First-principles data

* GdN (Fm-3m), at 8 GPa: PBEsol (remark: without LO-TO splitting) top optical phonon 204 cm⁻¹
* Ta2VN3 (No. 143): PBEsol volume 10.6 Å³ per atom
* buetschliite (K2CaC2O6), -0.5% biaxial strain parallel to (0001): PBE mean electron mass 0.69 electron masses
* Zn2AsBr (R3m), +2.25% shear strain between [0001] and [1-100]: r²SCAN energy relative to the unstrained cell 0.215 meV/atom, shear stress 0.116 GPa
* wurtzite zinc monoselenide: PET-OMat-S+D3(BJ) (machine-learned potential) energy of formation -0.65 eV per atom [measured: ZnSe (α, F-43m): formation enthalpy = -0.8836 eV/atom (298.15 K, third-law evaluation, transpiration vapour pressure)]
* NaY2FeO6 (No. 148), uniaxial [0001] strain of -1.5%: r²SCAN mean transverse strain 0.146 %
* Sc5InN6 (No. 12), +1% biaxial strain parallel to (001): PBEsol (remark: doubtful: the k-points may have missed a band edge, or a crossing of bands) mean electron mass 0.36 electron masses
* Y2Ge2Te5 (No. 164), P-3m1 ordering, 43% unlike pairs: rVV10 energy relative to the P-3m1 order with 29% unlike pairs 15.70 meV/atom
* BAs (P63/mmc): optB88-vdW volume 18.8 Å³ per atom [measured: BAs (F-43m): volume = 13.63 Å³/atom (diffraction)]
* Co2CrFe3O8 (No. 166), +0.75% biaxial strain parallel to (0001): PBE density of states within about 0.4 eV of the Fermi level 0.741 states/eV per atom, spin polarisation near the Fermi level -8.39 %, largest spin moment on one atom 3.525 μB, energy relative to the unstrained cell 0.823 meV/atom, mean in-plane stress, positive in tension 1.907 GPa
* ordered Si0.5Ge0.5 (No. 38), -1.2% biaxial strain parallel to (100): PBE lattice constant a 3.995 Å, lattice constant b 7.839 Å, lattice constant c 11.08 Å, density 3.855 g/cm³, mean distance to the nearest neighbour 2.387 Å, shortest distance from Si to its first shell of neighbours 2.355 Å
* 21R-SiC (R3m), +0.75% uniaxial strain along [0001]: GFN1-xTB (tight binding) hole mass (harmonic mean over directions) 0.910 m_e [measured: unstrained SiC (α, P63mc): hole mass = 1 m_e (weighted average)]
* GeBi2Te4, 2D form, +2% in-plane biaxial strain: vdW-DF-cx (remark: doubtful) ionization potential 5.44 eV
* ScNiZn2 (No. 225), keeping the TiNiZn2 lattice: PBEsol net moment 0.00 μB per atom
* tritin tetranitride (No. 220): PBEsol volume 14.6 Å³ per atom
* KScNb2O6 (No. 123): PBE energy of formation -2.46 eV per atom